hexagonal yttrium diboride (YB2) [No. 191], constrained to the LuB2 lattice
functional: DFT-r2SCAN
calculated bandgap: 0.00 eV
experimental value: unstrained YB2 (P6/mmm): band gap = 0 eV (metallic, no gap)

rhombohedral Al4P3As [No. 160]
functional: DFT-PBEsol
calculated bandgap: 1.19 eV

CsO [P63/mmc]
functional: rev-vdW-DF2
calculated bandgap: 1.90 eV

trigonal ScAl2N3 [No. 156]
functional: PBEsol0
calculated bandgap: 4.88 eV

cubic CsO4Cl
functional: GW (G0W0 from PBE)
calculated bandgap: 8.66 eV

K8TeSe3 [Pm-3m]
functional: WC
calculated bandgap: 2.12 eV

CuAl5 [P2/m], on the lattice of AgAl5
functional: DFT-PBEsol
calculated bandgap: 0.00 eV

Li2O [Fm-3m], at 4 GPa
functional: DFT-HSE06
calculated bandgap: 6.70 eV
experimental value: Li2O (Fm-3m) at ambient pressure: band gap = 8.0 eV

tetragonal potassium acid fluoride
functional: GLLB-SC
calculated bandgap: 13.38 eV

L10 CuPd
functional: LAK
calculated bandgap: 0.00 eV
experimental value: CuPd (Pm-3m): band gap = 0 eV (metallic, no gap)

CuAu-I ordered InGaAs2 [P-4m2]
functional: PBE+D3(BJ)
calculated bandgap: 0.00 eV
experimental value: Ga0.5In0.5As (alloy, F-43m): band gap = 0.72 eV (polycrystal, 300 K, direct, n = 5e16 to 2.5e18 cm-3, photoconductivity)

AlB2N2P [I-4m2], -1.2% biaxial strain in the (001) plane
functional: HSE06@PBE
calculated bandgap: 1.87 eV